## ordered Zn0.5Hg0.5S0.25Se0.75 [R3m, rhombohedral]
EV93 results
electron effective mass m*: 0.06 m_0

## calcium lead telluride CaPb2Te3 [Immm, orthorhombic], [010] axis strained uniaxially by -0.5%
BLYP results
directionally averaged hole effective mass (harmonic mean): 0.178 m_0

## yttrium lead germanide Y4Pb5Ge [C2/m, monoclinic]
PET-MAD-S 1.6 (machine-learned potential) results
polycrystalline shear modulus in the Voigt-Reuss-Hill approximation: 14.89 GPa
E_VRH: 40.99 GPa
Poisson's ratio (Hill): 0.377
polycrystalline longitudinal elastic wave velocity v_l: 2.955 km s⁻¹
transverse elastic wave velocity in the polycrystal: 1.315 km s⁻¹
elastic-constant Debye temperature T_D: 145.1 K

## dolomite-type Mg0.5Cd0.5CO3 [R-3, rhombohedral], [11-20] axis strained uniaxially by -1.5%
r2SCAN meta-GGA results
total energy per atom referenced to zero strain: 1.333 meV/atom
longitudinal stress in uniaxial tension (+) or compression (−): -2.580 GPa

## vanadium cobalt silicide VCoSi [F-43m, cubic]
r2SCAN meta-GGA results
density: 5.880 g/cc
mean distance to the closest neighbouring atom: 2.330 Å
a-axis lattice constant: 5.381 Å
mean bond length between the V site and its 4 nearest neighbours: 2.330 Å

## B35 FeGe, [11-20] axis strained uniaxially by +0.8%
r2SCAN meta-GGA results
remark: doubtful
volume per atom: 14.8 Å³ per atom
experimental value: unstrained FeGe (P213): volume 12.89 Å³/atom (diffraction)

## niobium boride Nb3B4 [Immm, orthorhombic]
DFT (PBEsol) results
bulk modulus B: 289 GPa

## Mg3Y3RhAgAu [P-6, hexagonal]
LAK results
remark: doubtful: it includes the strain energy of another functional's geometry
formation energy from the elements: -0.52 eV per atom